Simulation summary

Ti2Au2AlTl in P-4m2 by HSEsol+SOC -> theoretical energy band gap 0.73 eV
NbWS3Se in P3m1 by HSE06+D3(BJ) -> electronic density of states near the Fermi level (within about 0.4 eV) 0.311 states/eV per atom
CaRh3Sn2 in P6/mmm by PET-MAD-S 1.6 (machine-learned potential) -> ΔE_f -0.57 eV/atom
KIn3As2Se2 in P-4m2 by SG4 -> lowest zone-centre optic mode frequency (negative when imaginary) 25.53 cm⁻¹
AlBi3Mo4N12 in C2 by optB88-vdW (remark: doubtful: it includes the strain energy of another functional's geometry) -> ΔE_f -0.33 eV/atom
Mg2CdSn3O6 in Cm by vdW-DF2 -> average volume per atom 19.7 Å³/atom
C10H18Br2N4Te2Sn in P-1 by LDA (remark: doubtful) -> direction-averaged hole mass m_h (harmonic mean) 2.454 m₀
PtFe6Ni7 in P4/mmm, at 3 GPa by GGA-PBEsol -> magnetic moment per atom 1.42 μ_B/atom
Co4Ni3Al in P2/m by GGA-PBEsol -> magnetic moment per atom 0.89 μ_B/atom
cubic BaTiO3 in Pm-3m, -2.4% biaxial strain in the (001) plane by r²SCAN -> CBM effective mass 0.63 m₀; vs measured: unstrained BaTiO3 (P4mm): electron mass 6.5 m_e
Mn4Si7 in P-4c2, +0.8% uniaxial strain along [001] by HISS -> theoretical smallest valence-to-conduction band gap at the same k-point 1.494 eV; vs measured: Mn4Si7 (P-4c2): smallest direct gap 0.9 eV (film, optical absorption)
Sc4O3 in I4/mmm by WC -> electronic density of states near the Fermi level (within about 0.2 eV) 0.642 states/eV per atom